We ran optB88-vdW on Ca₂HFBrCl in I2₁2₁2₁, #24 and found that its V/N is 18.4 Å3/atom. We ran SevenNet-0 (machine-learned potential) on PtNiCo₆Fe₆ in Amm2, #38 and found that its V/N is 11.5 Å3/atom. We ran PBEsol on Ru₂Cr in C2/m, #12 and found that its V/N is 12.7 Å3/atom. When Zn₆Hg₄Cd₂Te₉Se₃ in Fmm2, #42 is calculated with r2SCAN, the V/N is 30.2 Å3/atom. When LuInO3 in Pnma is calculated with HSE06, the V/N is 12.6 Å3/atom. We ran SevenNet-0 (machine-learned potential) on MnMgRbCl₆ in C2, #5 (remark: doubtful) and found that its V/N is 29.1 Å3/atom. When Ag₃LiSc₄Se₈ in I4̄, #82 is calculated with HSE06, the V/N is 21.7 Å3/atom. We ran r2SCAN on USbSe in P4/nmm, #129 and found that its V/N is 26.4 Å3/atom. In the lab, it shows a volume of 25.20 Å³/atom (diffraction). We ran GFN1-xTB (tight binding) on ordered Sn₀.₅Si₂.₅C in Pmm2, #25 (remark: doubtful: it relaxed to a cell whose proportions differ from the given one's by over 8%) and found that its V/N is 14.7 Å3/atom. We ran PBEsol+D3 on Cd3Zn2HgO6 in C2/m and found that its V/N is 11.9 Å3/atom. When Ga₅Sb₃Se₃ in Pmm2, #25 is calculated with PBEsol, the V/N is 27.7 Å3/atom. We ran SevenNet-0 (machine-learned potential) on Ti₄HfN₄ in I4/m, #87 and found that its V/N is 11.1 Å3/atom. When Au (gold) in C2/m, #12 is calculated with EAM (force field), the V/N is 17.0 Å3/atom. When Au (Fm-3m) is measured, the volume is 16.88 Å³/atom (293 K, diffraction). When alpha-dilithium oxide is calculated with AFQMC, the V/N is 8.0 Å3/atom. Experiment gives it a volume of 8.19 Å³/atom (diffraction). We ran PBEsol on Zr3TaN2 in Cmcm and found that its V/N is 15.0 Å3/atom. When Ba3WO6 in C2/m is calculated with HSE06, the V/N is 16.9 Å3/atom.